Simulation summary

Q: What does HSE06 give for LaNiSb2 (space group P4/nmm) (-0.5% biaxial strain in the (110) plane)?
A: The calculated VBM–CBM gap is 0.00 eV.

Task: estimate the HSE06 result for MgInCu intermetallic (space group P4/nmm, tetragonal).
Answer: calculated VBM–CBM gap 0.00 eV

Q: What does r2SCAN give for Fr2WOCl5 (space group I4mm) (+1% biaxial strain in the (001) plane)?
A: The calculated VBM–CBM gap is 0.00 eV.

Q: What does r2SCAN0 give for AgInTe<sub>2</sub> (silver indium telluride) (space group P-4m2, tetragonal)?
A: The calculated VBM–CBM gap is 1.56 eV.
In experiments on AgInTe2 (chalcopyrite, I-42d), the band gap is 0.95 eV.

Q: What does r2SCAN+SOC give for Fe<sub>5</sub>Al<sub>4</sub>Si (iron aluminum silicide) (space group P4/mmm, tetragonal) (ε<sub>biax</sub> = -3% in the (110) plane)?
A: The calculated VBM–CBM gap is 0.00 eV.

Task: estimate the PBEsol result for chalcopyrite CdGeP<sub>2</sub> (space group I-42d, tetragonal) (-3% biaxial strain in (110), no Poisson relaxation).
Answer: calculated VBM–CBM gap 0.99 eV
Measurements on unstrained CdGeP2 (chalcopyrite, I-42d) find a band gap of 1.8 eV (298 K).

Q: What does r2SCAN give for MnAlGe (manganese aluminum germanide) (space group I4mm, tetragonal)?
A: The calculated VBM–CBM gap is 0.71 eV.
In the lab, MnAlGe (P4/nmm) shows a band gap of 0 eV (metallic, no gap).

Q: What does GW (G₀W₀@PBEsol) give for Cu<sub>2</sub>S<sub>3</sub>SeSiZn (space group Cm, monoclinic)?
A: The calculated VBM–CBM gap is 1.82 eV.

Task: estimate the evGW0@r2SCAN result for ordered Al<sub>0.5</sub>Ga<sub>0.5</sub>N (space group P-4m2, tetragonal) (3:3 superlattice).
Answer: calculated VBM–CBM gap 4.42 eV

Q: What does r2SCAN give for Ga<sub>2</sub>S<sub>3</sub> (gallium sulfide) (space group R-3c, rhombohedral)?
A: The calculated VBM–CBM gap is 1.05 eV.
When Ga2S3 (monoclinic, Cc) is measured, the band gap is 3.05 eV (single crystal, 300 K, thermoreflectance).

Q: What does PBEsol give for WRuIrCu intermetallic (space group Pmmm, orthorhombic)?
A: The calculated VBM–CBM gap is 0.00 eV.

Q: What does HSE06 give for CsF<sub>2</sub>H (space group R-3m, rhombohedral)?
A: The calculated VBM–CBM gap is 8.08 eV.